formula	symmetry	case	method	total magnetic moment per atom [μB per atom]	observed
Rb₂MoF₆	P-3m1	lattice fixed to that of Cs₂MoF₆	HSE12s	0.22	-
Mn₃Fe₃PdNi	Cmcm	P = 4.5 GPa	r2SCAN	2.55	-
TiCo₄Ge₃	I4/mmm	-	PBEsol	0.34	-
RbCrS₂O₈	P-3	lattice fixed to that of KCrS₂O₈	PBEsol+U+SOC	0.25	unstrained RbCrS2O8 (P-3): saturation moment per atom 0.25 μB (powder, 1.8 K, magnetisation against field)
Hf2TiCrN4	Pmm2	+1.6% biaxial strain in the (100) plane	HSE06	0.38	-
CoNi7	Fm-3m	-1% biaxial strain in the (001) plane	LDA	0.73	-
Co₆Ni₂AgAl₆	Fmmm	-	LDA	0.43	-
RuFe₂ZnC	P4/mmm	uniaxial [001] strain of +3.6%, laterally clamped	PBEsol+SOC	0.78	-